Calculated properties

According to r2SCAN, a slab cut parallel to the (001) plane of MgAs2 (with a thickness of about 8 Å) has a calculated E_gap of 1.28 eV. According to PBEsol, a (1 0 1)-oriented surface of tetragonal Hf5PtZn4 [P4/mmm, No. 123] (12.9 Å thick film) has a near-Fermi-level density of states (DOS, window half-width ≈ 0.2 eV) of 0.750 states/eV per atom. According to PBEsol, a (1 0 0)-oriented surface of tetragonal Au4InSnSb2 [I4/mmm, No. 139] (11.3 Å thick film) (remark: doubtful) has a near-Fermi-level density of states (DOS, window half-width ≈ 0.2 eV) of 0.458 states/eV per atom. According to r2SCAN+rVV10+SOC, rhombohedral TaS2 (tantalum disulphide) [R-3m, No. 166] has a near-Fermi-level density of states (DOS, window half-width ≈ 0.4 eV) of 0.464 states/eV per atom. At the r2SCAN-L level, a (0 1 0)-oriented surface of orthorhombic Ga2Al3As4Sb [Imm2, No. 44] (8.2 Å thick film) (remark: doubtful: it includes the strain energy of another functional's geometry) shows a surface energy of 0.69 J m⁻². According to optB88-vdW, a neutral N-on-C antisite defect in trigonal Nb2MoCN2 [P3m1, No. 156] (24-atom cell, chemical potentials of the pure elements) (remark: doubtful: it includes the strain energy of another functional's geometry) has a defect formation enthalpy ΔH_f of -1.26 eV. According to PBEsol+D3(BJ), tetragonal Mg2PbSiP4 [I-4, No. 82] has a formation enthalpy of -0.18 eV atom⁻¹. According to PBEsol, FePt8 [I4/mmm] has a lowest optical-branch frequency at the BZ center (negative for an imaginary mode) of 96.34 cm^-1. According to HSE06, alpha-quartz SiO2 [P3221] has a calculated largest energy gap near the Fermi level of 7.697 eV and a calculated E_LUMO − E_HOMO of 7.697 eV. Experiment gives it a band gap of 8.9 eV (α-quartz). At the r2SCAN level, the neutral H interstitial in trigonal Sr3HfV2O9 [P-3m1, No. 164] (30 atoms per supercell) (remark: doubtful) shows a near-Fermi-level density of states (DOS, window half-width ≈ 0.4 eV) of 0.190 states/eV per atom, a spin polarization P close to the Fermi level of 97.57 % and a cell spin magnetic moment of 3 Bohr magnetons. At the MN15 level, Si replacing O in orthorhombic AgNCO [Cmcm, No. 63] (12.5% Si-doped) (remark: doubtful) shows a calculated largest energy gap near the Fermi level of 2.472 eV. As measured, undoped AgNCO (Cmcm) has an optical gap of 4.0 eV (optical). According to WC, the (0001) surface of Ir [P63/mmc] (4.4 Å film) has a work function Φ of 5.54 eV. Experimentally, Ir (fcc, Fm-3m) has a work function of 5.27 eV. According to PBEsol, a (0 1 0)-oriented surface of orthorhombic Ru3Co2Cu [Amm2, No. 38] (7.9 Å thick film) has a work function Φ of 4.53 eV. At the r2SCAN level, cubic Cu3BiS4 [P-43m, No. 215] shows a near-Fermi-level density of states (DOS, window half-width ≈ 0.4 eV) of 0.590 states/eV per atom. According to PBEsol, a neutral vacancy on the Ba sublattice (13-fold site) in tetragonal Ba5GaSi2 [I4/mcm, No. 140] (32-atom cell, chemical potentials of the pure elements) has a defect formation enthalpy ΔH_f of 1.43 eV. According to HSE06, Ca2La2AlGaS8 [Pm] has a density of 3.579 g/cm³, a nearest-neighbor distance averaged over all atoms of 2.403 Å, a lattice parameter a of 6.597 Å, a b of 6.661 Å, a c of 7.861 Å and a conventional unit-cell parameter β of 107.2 degrees.